{"formula": "Pb3Sn2S4Se", "sg": "Imm2", "case": "neutral V_Sn center (site 2 of 2), 30-atom supercell", "xc": "HSE06", "calculated largest gap near E_F [eV]": 0.284, "calculated highest occupied to lowest unoccupied eigenvalue gap [eV]": 0.284}
{"formula": "Ga6Al2P3As5", "sg": "Pm", "case": "neutral Al_P center (site 1 of 3), 32-atom supercell", "xc": "DD-r2SCANH", "calculated largest gap near E_F [eV]": 0.783, "calculated highest occupied to lowest unoccupied eigenvalue gap [eV]": 0.000}
{"formula": "Al4TiGeO10", "sg": "Amm2", "case": "Si substituting for Al (site 2 of 2), 25% Si", "xc": "r2SCAN+rVV10", "remark": "doubtful", "calculated largest gap near E_F [eV]": 3.859}
{"formula": "SnGeO4", "sg": "Cmmm", "case": "Al substituting for Sn, 25% Al", "xc": "PBEsol", "calculated largest gap near E_F [eV]": 1.525, "calculated highest occupied to lowest unoccupied eigenvalue gap [eV]": 0.000}
{"formula": "wolframite-type InVO4", "sg": "P2/c", "case": "Ca_In center, 1 out of 4", "xc": "TASK", "calculated largest gap near E_F [eV]": 2.034, "calculated highest occupied to lowest unoccupied eigenvalue gap [eV]": 0.000}
{"formula": "Mg2Zn5O7", "sg": "R-3m", "case": "Al_Zn center (site 2 of 3), Al doping level: 6.67%", "xc": "HSE06", "calculated largest gap near E_F [eV]": 3.213, "calculated highest occupied to lowest unoccupied eigenvalue gap [eV]": 0.000}
{"formula": "Pb4CdS5", "sg": "Immm", "xc": "MS0", "calculated largest gap near E_F [eV]": 0.842, "calculated highest occupied to lowest unoccupied eigenvalue gap [eV]": 0.842}
{"formula": "ferroelectric LiTaO3", "sg": "R3c", "case": "Re_Li center, 1 out of 8", "experiment": "undoped LiTaO3 (R3c): band gap = 4.8 eV (powder, UV-vis diffuse reflectance)", "xc": "PBEsol", "calculated largest gap near E_F [eV]": 1.774, "calculated highest occupied to lowest unoccupied eigenvalue gap [eV]": 1.435}
{"formula": "In5Al2As7", "sg": "P1", "case": "neutral V_Al center (site 2 of 2), 28-atom supercell", "xc": "HSE06", "calculated largest gap near E_F [eV]": 0.695, "calculated highest occupied to lowest unoccupied eigenvalue gap [eV]": 0.000}
{"formula": "CaF2", "sg": "Pnma", "case": "W_Ca center, 1 out of 8", "experiment": "undoped CaF2 (Fm-3m): band gap = 12.0 eV", "xc": "DSH", "remark": "doubtful", "calculated largest gap near E_F [eV]": 5.666}
{"formula": "Cd3ZnO4", "sg": "Pmn21", "case": "Au substituting for Cd (site 1 of 2), 1 in 12", "experiment": "undoped Cd3ZnO4 (alloy, Fm-3m): optical gap = 2.8 eV", "xc": "r2SCANh", "calculated largest gap near E_F [eV]": 0.881, "calculated highest occupied to lowest unoccupied eigenvalue gap [eV]": 0.881, "total spin moment per cell [Bohr magnetons]": 1, "highest spin magnetic moment among all atomic sites [Bohr magnetons]": 0.317}
{"formula": "MgHgSeTe", "sg": "Pmm2", "case": "neutral V_Hg center, 32-atom supercell", "xc": "LDA", "calculated largest gap near E_F [eV]": 0.501, "calculated highest occupied to lowest unoccupied eigenvalue gap [eV]": 0.000}